Zr2CN(10-10) surface in R-3m, 3.8 Å film
functional: GGA-PBE
density of states N(E) averaged over approximately EF ± 0.2 eV: 0.421 states/eV per atom

orthorhombic GeS in Pnma, sheet, 2 layers
functional: rev-vdW-DF2
electron affinity χ: 3.70 eV
lab value: GeS (Pnma): electron affinity 4.11 eV (photoemission ionisation energy minus band gap)

ZnSiAsSb(11-20) surface in R3m, 8.2 Å film
functional: GGA-PBEsol
ionisation energy: 4.87 eV

ordered Sc0.5In0.5N(11-20) surface in R-3m, 8.2 Å film
functional: HSE
calculated energy band gap: 0.91 eV

rhombohedral In2O3(0001) surface, 9.7 Å film
functional: GGA-PBEsol
average distance from each atom to its closest neighbor: 2.083 Å
slab thickness between the outermost nuclei: 7.372 Å
shortest interatomic distance: 1.994 Å

NiSi2(11-20) surface in P-3m1, 5.7 Å film
functional: GGA-PBEsol
work function Φ: 4.60 eV
lab value: NiSi2 (Fm-3m): work function 5.03 eV

PdNi in P-3m1
functional: GGA-PBE
density of states N(E) averaged over approximately EF ± 0.4 eV: 1.531 states/eV per atom
DOS spin polarization near EF: -50.27 %
largest single-site spin moment (m_max): 0.762 μ_B

Co3LiNa2O6(100) surface in C2/m, 12.6 Å film
functional: GGA-PBE
electron affinity χ: 2.53 eV